DFT results

formula & symmetry & system & functional & volume [Å³/atom] & experiment \\
\hline
beta-lithium orthotantalate & - & under uniaxial strain of -1% in the [100] direction & HSE06 hybrid DFT & 9.3 & unstrained Li3TaO4 (C2/c): volume 9.43 Å³/atom (293 K, diffraction) \\
GaIn3N2Sb2 & Pm, #6 & under uniaxial strain of +2.4% in the [001] direction & r2SCAN meta-GGA & 21.6 & - \\
Ca2MnI6 & P-31m, #162 & under an applied pressure of 1 GPa & rev-vdW-DF2 & 35.7 & - \\
BiSbSe3 & P-1 & - & MACE-MPA-0 (machine-learned potential) & 32.0 & - \\
CuCr5Se8 & F-43m & +2.4% biaxial strain in the (001) plane & DFT (PBEsol) & 19.9 & - \\
SnGeO4 & I-4, #82 & - & vdW-DF2 & 19.8 & - \\
VTi5C6 & C2/m, #12 & - & DFT (PBEsol) & 9.7 & - \\
CoCu5 & P2/m & - & SevenNet-l3i5 (machine-learned potential) & 11.6 & - \\